orthorhombic BST50 (space group Amm2, orthorhombic) (+3% uniaxial strain along [010]) was studied in HSE06, where its calculated smallest valence-to-conduction band gap at the same k-point equals 3.483 eV. Experiment gives BaSrTi2O6 (alloy, Pm-3m) a smallest direct gap of 3.96 eV (film, optical transmittance).
rocksalt hafnium monocarbide (space group Fm-3m, cubic) was studied in PBEsol, where its bulk modulus B_0 equals 255 GPa. Experiment gives it a bulk modulus of 243 GPa (rock salt, single crystal, from measured single-crystal elastic constants).
wurtzite CdTe (space group P63mc) was studied in LAK, where its Hill shear modulus equals 14.44 GPa, its Young's modulus (Voigt–Reuss–Hill average) equals 38.29 GPa, its elastic stiffness coefficient c11 equals 57.05 GPa, its elastic stiffness coefficient c12 equals 29.87 GPa and its elastic stiffness coefficient c13 equals 21.37 GPa. As measured, CdTe (F-43m) has a shear modulus of 14.2 GPa and a Young's modulus of 37.3 GPa.
monoclinic Al5 Ni1 (space group C2/m, monoclinic) (+1.5% biaxial strain in the (001) plane) was studied in r2SCAN, where its distance from Ni to its farthest first-shell neighbor equals 2.802 Å and its out-of-plane strain normal to (001) equals -1.089 %.
Within PBEsol, trigonal Al1 In1 N4 Y2 (space group P3m1, trigonal) (-0.5% biaxial strain in the (0001) plane) is found to have a unit-cell edge length a of 3.579 Å, a length of lattice vector c of 11.05 Å, a mass density of 5.087 g cm⁻³, an average nearest-neighbor distance ⟨d_NN⟩ of 2.081 Å, a shortest bond length from In to its first coordination sphere of 2.167 Å and a distance from In to its farthest first-shell neighbor of 2.170 Å.
MgO (space group Fm-3m) (+1% biaxial strain in the (001) plane) was studied in rigid-ion Morse (force field), where its mean atomic volume equals 10 A^3/atom. Experiment gives unstrained MgO (Fm-3m) a volume of 9.31 Å³/atom (296 K, diffraction).
orthorhombic perovskite scandium aluminate (+0.75% biaxial strain in the (010) plane) was studied in PBEsol, where its mean atomic volume equals 9 A^3/atom. In the lab, unstrained ScAlO3 (Pnma) shows a volume of 9.30 Å³/atom (283 K, diffraction).
monoclinic Nb1 Pt3 S4 Se4 (space group P2/m, monoclinic) was studied in rVV10, where its mean atomic volume equals 21 A^3/atom.
Within LDA, monoclinic Mg1 S3 Zn2 (space group Cc, monoclinic) (+5.4% shear strain between [001] and [010]) is found to have a harmonic average of the effective mass of holes over crystal directions of 0.460 m_e, a strain energy E_s of 6.078 meV per atom and a shear stress component of 1.830 GPa.
Within PBEsol, orthorhombic Co1 Fe1 (space group Cmm2, orthorhombic) (+4.5% biaxial strain in the (010) plane, other dimensions held) (remark: doubtful) is found to have a strain energy E_s of 61.46 meV per atom.
rhombohedral Ga3 In2 P5 (space group R3m, rhombohedral) (-2.25% biaxial strain in the (0001) plane) was studied in PBEsol, where its calculated smallest valence-to-conduction band gap at the same k-point equals 0.872 eV. In the lab, Ga0.6In0.4P (alloy, F-43m) shows an optical gap of 1.85 eV (approximate, 3.5-4 nm film made by ion implantation on GaP(111), optical absorption).
hexagonal In2 S1 Se1 (space group P-6m2, hexagonal) (+1% biaxial strain in the (0001) plane) was studied in vdW-DF-C09 (remark: doubtful: the gap is so narrow that the bands may be inverted), where its CBM effective mass equals 0.06 m_e.